{"formula": "Re₃N₇", "sg": "P4̄2₁m, #113", "case": "without spin polarization", "xc": "PBE", "average volume per atom [Å³/atom]": 17.4}
{"formula": "FeGaO3", "sg": "Cm", "xc": "r²SCAN", "calculated direct band gap [eV]": 1.49, "lab value": "FeGaO3 (rhombohedral, R3c): band gap 2.26 eV (film, nanostructure, UV-vis absorption)"}
{"formula": "Sc₂HfO₄S", "sg": "P6₃/mmc, #194", "xc": "PBE", "net spin moment [Bohr magnetons per atom]": 0.00}
{"formula": "ZnFe₂O₂F₄", "sg": "C2/m, #12", "xc": "r2SCAN+rVV10", "average volume per atom [Å³/atom]": 11.0}
{"formula": "BeCN₂", "sg": "Cmc2₁, #36", "xc": "HSE06", "calculated direct band gap [eV]": 5.78}
{"formula": "beta-PtO₂", "xc": "r²SCAN", "density [g/cc]": 11.73, "E_hull (compound itself excluded from the hull) [meV per atom]": -171, "energy of cohesion [eV per atom]": 4.41, "lab value": "PtO2 (P-3m1): density 10.2 g/cm³"}
{"formula": "LaIrI", "sg": "P6₃/mmc, #194", "xc": "r2SCAN+rVV10", "density [g/cc]": 7.97, "E_hull (compound itself excluded from the hull) [meV per atom]": 5, "energy of cohesion [eV per atom]": 5.68, "D(E_F) [per eV per atom]": 0.24}
{"formula": "Cs2Ce(PO4)2", "sg": "P-3m1", "case": "compare: mixture", "xc": "RPBE", "V_0 (RPBE) [Å³/atom]": 22.01, "ΔE_f (RPBE) [eV per atom]": -2.451}
{"formula": "Li₂NiCu₂Zn", "sg": "C2/m, #12", "xc": "r²SCAN", "K_0 [GPa]": 86}
{"formula": "Cu₂ZnGeTe₄", "sg": "I4̄2m, #121", "xc": "r2SCAN+rVV10", "calculated VBM–CBM gap [eV]": 0.00}
{"formula": "RbGaBr₄", "sg": "I4₁/a, #88", "xc": "HSE06", "calculated direct band gap [eV]": 4.50}
{"formula": "KCrF₂", "sg": "I4/mcm, #140", "xc": "r2SCAN+U", "calculated direct band gap [eV]": 1.04}
{"formula": "LuIr₂P₂", "sg": "I4/mmm, #139", "xc": "r²SCAN", "average volume per atom [Å³/atom]": 15.2}
{"formula": "BaB₂O₄", "sg": "Aea2, #41", "case": "start: r²SCAN", "xc": "G0W0 from r2SCAN", "lowest direct QP gap from one-shot GW starting from r2SCAN [eV]": 7.69, "lowest direct bandgap relative to the fundamental bandgap (one-shot GW from r2SCAN) [eV]": 0.07}
{"formula": "CuNCl", "sg": "P3m1, #156", "xc": "r2SCAN+D3", "formation energy per atom [eV per atom]": -0.36}
{"formula": "Y₄C₃", "sg": "I4̄3d, #220", "xc": "diffusion Monte Carlo on cohesion (with LDA's fixed nodes, against r2SCAN+rVV10)", "cohesive energy correction ΔE_coh from diffusion quantum Monte Carlo [eV per atom]": -0.09}
{"formula": "ZrVFe4Sn2", "sg": "P4/mmm", "xc": "LDA", "remark": "the magnetic order is undecided", "net spin moment [Bohr magnetons per atom]": 0.00}
{"formula": "ScMnH₄", "sg": "P4/mmm, #123", "xc": "r²SCAN", "calculated VBM–CBM gap [eV]": 0.00}
{"formula": "LaRu₃SiB", "sg": "P6̄m2, #187", "xc": "r²SCAN", "formation energy per atom [eV per atom]": -0.54}
{"formula": "NaYF₄", "sg": "P3, #143", "xc": "r2SCAN0", "formation energy per atom [eV per atom]": -4.11, "lab value": "NaYF4 (alloy, P-6): formation enthalpy -2311 kJ/mol (298 K, oxide melt solution calorimetry)"}
{"formula": "Mo₂Mn₄ZnAl", "sg": "R3̄m, #166", "xc": "r²SCAN", "net spin moment [Bohr magnetons per atom]": 1.41}
{"formula": "Hf6RuSb2", "sg": "P-62m", "xc": "r²SCAN", "net spin moment [Bohr magnetons per atom]": 0.00}
{"formula": "Ta₂N", "sg": "Pnnm, #58", "xc": "PBE", "net spin moment [Bohr magnetons per atom]": 0.00}
{"formula": "Ni₆AlP₂", "sg": "P6̄2m, #189", "xc": "r²SCAN", "formation energy per atom [eV per atom]": -0.45}
{"formula": "IrBS₃", "sg": "C2/c, #15", "xc": "HSE06", "calculated direct band gap [eV]": 1.63}
{"formula": "Sr₂Cu₂O₅", "sg": "P4/mmm, #123", "xc": "r²SCAN", "density [g/cc]": 5.71, "energy of cohesion [eV per atom]": 4.56, "D(E_F) [per eV per atom]": 0.332}
{"formula": "ZnBe₂MoN₄", "sg": "I4̄2m, #121", "xc": "r2SCANh", "formation energy per atom [eV per atom]": -0.67}
{"formula": "KBaSrBiO₅", "sg": "Cc, #9", "xc": "r²SCAN", "density [g/cc]": 5.80, "energy of cohesion [eV per atom]": 4.33}
{"formula": "Cd(NH₃)I₂", "sg": "Cm, #8", "xc": "optB86b-vdW", "E_exf [meV/Å^2]": 39.5}
{"formula": "NaNb₂O₄", "sg": "P6̄m2, #187", "xc": "r²SCAN", "net spin moment [Bohr magnetons per atom]": 0.04}
{"formula": "SrMg₂Sb₂", "sg": "P3̄m1, #164", "xc": "r²SCAN", "density [g/cc]": 4.15, "energy of cohesion [eV per atom]": 3.00, "lab value": "density 4.2 g/cm³ (Al2CaSi2 type, X-ray density)"}
{"formula": "EuSn(BO₃)₂", "sg": "R3̄, #148", "xc": "r²SCAN", "calculated VBM–CBM gap [eV]": 0.00}